Crystal & Symmetry & Functional & Result & measured \\
\hline
bcc Nb & - & DFT-r2SCAN & density of states N(E) averaged over approximately E$_{F}$ ± 0.4 eV 1.346 states/eV per atom; polarization-averaged intraband plasma energy 9.246 eV; directionally averaged resistivity–mean free path product 3.978 10⁻¹⁶ Ω m² & plasma energy = 7.21 eV (from infrared Drude fit, optical), product of resistivity and mean free path = 3.7 10⁻¹⁶ Ω m² (the empirical constant of Goodman and Kuhn) \\
TiMo$_{3}$ & P4/mmm, tetragonal & PET-OMat-S (machine-learned potential) & volume per atom 15.7 Å^3/atom & - \\